DFT results

crystal  symmetry  case  theory  remark  result  experiment
Ni<sub>4</sub>CuAl<sub>3</sub>  P4/mmm  -  HSE06 hybrid DFT  doubtful: it includes the strain energy of another functional's geometry  enthalpy of formation -0.53 eV/atom  -
Al<sub>4</sub>PAsSb<sub>2</sub>  Amm2  -  GGA-PBEsol  without LO-TO splitting  maximum zone-center phonon frequency (no LO-TO splitting) 373 1/cm  -
wurtzite MgTe  -  shear strain of +1.5% between the [11-20] and [0001] directions  HSE06+BSE  -  index of refraction n at a wavelength of 589 nm accounting for electron-hole attraction 2.741  -
AgAlS<sub>2</sub>  R-3m  -  HSE06 hybrid DFT  -  calculated electronic band gap 2.68 eV  AgAlS2 (chalcopyrite, I-42d): band gap 3.13 eV
Rh<sub>5</sub>Pb  R32  -  GGA-PBEsol  -  bulk modulus B 234 GPa  -
ordered MgS<sub>0.25</sub>Se<sub>0.75</sub>  Pm-3m  -1.6% uniaxial deformation along [110]  HSE06 hybrid DFT  -  calculated electronic band gap 2.74 eV  -
NaLi3S2  P-4m2  -  DFT-LDA  -  calculated electronic band gap 3.28 eV  -
Ga2AlN3  I-4m2  at 7.5 GPa  PET-OMAD-S (machine-learned potential)  -  volume 10.7 Å^3/atom  -
ZrNi2P2  I4/mmm  -  HSE12s  -  frequency of the lowest Γ-point optical mode (negative values denote imaginary frequencies) 152.6 1/cm  -
IrAsS  P2<sub>1</sub>3  at the lattice parameters of IrSbS  r2SCAN meta-GGA  -  calculated E<sub>g</sub>^dir 1.950 eV  -
NaLaTe2  R-3m  -  r2SCAN meta-GGA  -  volume 34.9 Å^3/atom  -
Pb<sub>3</sub>SnTe<sub>4</sub>  Cmmm  -  HSE12s+SOC  doubtful: the gap is so narrow that the bands may be crossed or inverted  calculated electronic band gap 0.12 eV  -
CaPt3ZnAl  P2/m  -  r2SCAN+rVV10  -  volume 17.4 Å^3/atom  -
Cs<sub>3</sub>TeH  Pm-3m  -  r2SCAN meta-GGA  -  enthalpy of formation -0.86 eV/atom  -
HfTa<sub>2</sub>Ru<sub>3</sub>  P4/mmm  -  HSE06 hybrid DFT  -  mean density of states in a window of roughly ±0.2 eV centred on E<sub>F</sub> 0.771 states/eV per atom  -
Ca<sub>2</sub>La<sub>2</sub>Zn  Cmcm  -  SevenNet-0 (machine-learned potential)  -  arithmetic mean of the Voigt and Reuss shear moduli 8.43 GPa; E<sub>VRH</sub> 22.68 GPa; highest Gamma-point phonon wavenumber of the calculated cell 131.8 1/cm; ΔE<sub>mix</sub> vs. I4/mmm Ca<sub>4</sub>Zn and I4/mmm La<sub>4</sub>Zn 42.40 meV/atom; Poisson's ratio from the Hill-averaged bulk and shear moduli 0.346; polycrystalline longitudinal sound velocity 2.940 km/s  -
TlNbOBr<sub>4</sub>  C2  shear strain of +5.4% between the [010] and [100] directions  r2SCAN+rVV10  -  frequency of the lowest Γ-point optical mode (negative values denote imaginary frequencies) 30.09 1/cm  -
Ag2ZnSnS4  I-42m  +1.5% biaxial strain in the (001) plane, other dimensions held  r2SCAN meta-GGA  -  strain energy 3.960 meV/atom; mean in-plane stress σ<sub>∥</sub> (positive = tensile) 1.788 GPa  -
Mg2ZnO3  I4/mmm  -1.2% uniaxial strain along [110]  GGA-PBEsol  -  calculated electronic band gap 2.32 eV  -
ZrNi<sub>2</sub>Si<sub>2</sub>  I4/mmm  -  BLYP  -  volume 14.5 Å^3/atom  volume 13.61 Å³/atom (diffraction)
Cs<sub>2</sub>NaLuI<sub>6</sub>  Fm-3m  -  PET-MAD-S 1.6+D3(BJ) (machine-learned potential)  -  volume 43.3 Å^3/atom  -
BaSr<sub>2</sub>ZrAl<sub>2</sub>O<sub>9</sub>  P-3m1  under biaxial strain of -1% in the (0001) plane  GGA-PBEsol  without LO-TO splitting  maximum zone-center phonon frequency (no LO-TO splitting) 781 1/cm  -
HfV<sub>2</sub>Rh<sub>9</sub>  P-3m1  under biaxial strain of -0.8% in the (0001) plane  GGA-PBEsol  -  frequency of the lowest Γ-point optical mode (negative values denote imaginary frequencies) 98.16 1/cm  -
KSrHgP  F-43m  -  GGA-PBEsol  -  calculated E<sub>g</sub>^dir 1.029 eV  -